DFT results

crystal	space group	system	functional	computed lowest direct bandgap [eV]	measured
Al4 N1 P3	P-43m	-	RPBE	0.686	-
ordered SrZr0.5Ti0.5O3	Pmm2	-	GGA-PBE	2.920	-
Ga3 P2 Sb1	I-4m2	-	HSEsol	1.246	Ga3 P2 Sb1 (alloy, F-43m): band gap 1.65 eV (film)
Al2 O6 Sr1 Ti1	Imm2	-3% (010) biaxial strain, out-of-plane dimension fixed	GGA-PBE	2.126	-